Simulation summary

Formula; Space group; Theory; ΔE_f [eV per atom]; measured
antifluorite Na2Te; -; DFT (PBE); -0.94; formation enthalpy = -343.2 kJ/mol, or -1.186 eV/atom
Ni2VGa; Fm-3m; revPBE+D3; -0.33; -
alpha-CsCl; Pm-3m; revPBE+D3; -2.12; formation enthalpy = -443.04 kJ/mol (298 K)
LaV2Al20; #227; revPBE; -0.21; -
Ni2Mo3O8; #186; rev-vdW-DF2; -1.67; -
KYbSiS4; #4; DFT (PBE); -1.26; -
orthorhombic YbFeO3; -; DFT (PBE); -2.14; -
Ru2Si3; #60; AM05; -0.72; -
C15 LaRh2; #227; DFT (PBE); -0.68; -
GdPt; #62; LAK; -1.27; formation enthalpy = -218.6 kJ/mol (powder, direct synthesis calorimetry)
LiBa4Ga5Se12; #114; HSEsol; -1.41; -
wurtzite ZnS; -; BLYP; -0.88; ZnS (phase not stated): formation enthalpy = -203.48 kJ/mol (298 K)
LiSrAl3N4; #2; PBE+D3; -1.26; -
CsSbSe2; P21/c; DFT (PBEsol); -0.70; -
C15 TaCo2; Fd-3m; optB86b-vdW; -0.24; -
fersmite (CaNb2O6); -; rVV10; -3.09; formation enthalpy = -2664 kJ/mol (powder, 298.15 K)